Experimentally, Ga2O3 (β, C2/m) has a smallest direct gap of 4.9 eV (ARPES).
Q: What does HSE06@PBE give for gallia (Ga₂O₃) (space group P3̄m1)?
A: The calculated smallest direct gap is 3.973 eV.

Q: What does PBE+D3(BJ) give for Cd₃S₂Se (space group P3m1)?
A: The calculated smallest direct gap is 0.737 eV.

In the lab, In0.5Ga0.5N (alloy, wurtzite, P63mc) shows a band gap of 1.75 eV (film, 295 K, optical absorption).
Task: estimate the HSE06@PBE result for ordered In₀.₅Ga₀.₅N (space group Pmc2₁) (+1.5% strain along the [010] axis, no transverse cell relaxation).
Answer: calculated smallest direct gap 1.479 eV

Q: What does GGA-PBE give for SnTiO₄ (tin titanium oxide) (space group F4̄3m)?
A: The calculated smallest direct gap is 3.773 eV.

Task: estimate the GGA-PBEsol result for ordered BaZr₀.₅Ti₀.₅O₃ (space group P4/mmm).
Answer: calculated smallest direct gap 2.251 eV

Task: estimate the GGA-PBEsol result for Na₃AgH₄O₄ (space group Cm).
Answer: calculated smallest direct gap 1.230 eV

Task: estimate the GW (G0W0 from PBEsol) result for ordered GeS₀.₅Se₀.₂₅Te₀.₂₅ (space group Pm) (+2% (001) biaxial strain).
Answer: calculated smallest direct gap 1.078 eV

Q: What does GGA-PBE give for ordered Hf₀.₇₅Ti₀.₂₅S₂ (space group I4̄2m) (P = 9 GPa)?
A: The calculated smallest direct gap is 0.563 eV.

Q: What does HSE03 give for Sr3WO6 (space group R-3)?
A: The calculated smallest direct gap is 4.287 eV.

Q: What does HSE06@PBE give for KBiTe₂ (potassium bismuth telluride) (space group R3̄m) (+1.6% (0001) biaxial strain)?
A: The calculated smallest direct gap is 1.692 eV.

Task: estimate the GGA-PBE result for CdSiMoO₆ (space group P312) (+2.4% [11̄00] uniaxial strain).
Answer: calculated smallest direct gap 2.055 eV

Q: What does r²SCAN give for ordered In₀.₁₂₅Al₀.₈₇₅N (space group Cm)?
A: The calculated smallest direct gap is 3.761 eV.